At the rev-vdW-DF2 level, the (001) surface plane of rocksalt indium(III) nitride (space group Fm-3m) (7.0 Å thick film) shows a density of states within about 0.2 eV of the Fermi level of 0.129 states/eV per atom.
According to vdW-DF-C09, the (11-20) surface of CaMgSi (space group P-6m2) (11.4 Å film) has a work function of 3.34 eV.
According to DFT (PBE), CsRbNa4B2O6 (space group Pmm2) has a formation energy of -1.96 eV/atom.
According to HSE06 hybrid DFT, AlAsInP (space group R3m) has a computed band gap of 1.61 eV.
At the HSE06 hybrid DFT level, calcium dihydride (space group Fm-3m) shows a computed smallest direct gap of 4.191 eV.
According to WC, Cu3Sn (space group P63/mmc) has a density of states within about 0.2 eV of the Fermi level of 0.258 states/eV per atom.
At the rigid-ion Morse (force field) level, Ge2O8SiSn (space group Pmmm) shows a volume of 9.8 Å³/atom.
At the GFN1-xTB (tight binding) level, a v_Si^× center (site 2 of 4) in C5Si4Sn (space group P3m1) (supercell size: 40 atoms) shows a computed widest gap near the Fermi level of 1.898 eV and a computed gap between filled and empty levels of 0.000 eV.
At the HSE06@PBE level, a (110) film of InAs (about 9 Å thick, with Sb for the outermost As) shows a computed band gap of 1.18 eV.
At the rev-vdW-DF2 level, the (010) surface plane of GePt2Si (space group Pmc21) (18.1 Å thick film) shows a work function of 4.85 eV.
According to SevenNet-0 (machine-learned potential), CuInO2 (space group R3m) has a volume of 14.2 Å³/atom. In the lab, CuInO2 (R-3m) shows a volume of 13.60 Å³/atom (diffraction).
At the MACE-MPA-0 (machine-learned potential) level, HfSi8TaZr6 (space group Pm) shows a volume of 17.2 Å³/atom.
At the PET-OMat-S (machine-learned potential) level, Au5Bi (space group R32) shows a volume of 19.9 Å³/atom.
At the vdW-DF-C09 level, a Pb_Al center in AlBMo (space group C2/c) (substituted fraction x = 1/10) (remark: doubtful: it includes the strain energy of another functional's geometry) shows a substitution energy of 3.34 eV.
At the r2SCAN+D3(BJ) level, HfPtSe6Sn (space group P3m1) shows a lattice constant a of 3.757 Å and a lattice constant c of 17.87 Å.
At the PBE+D3 level, a two-dimensional crystal of P-gold monobromide (1 layer thick) (remark: doubtful) shows a mean electron effective mass of 3.66 m_e.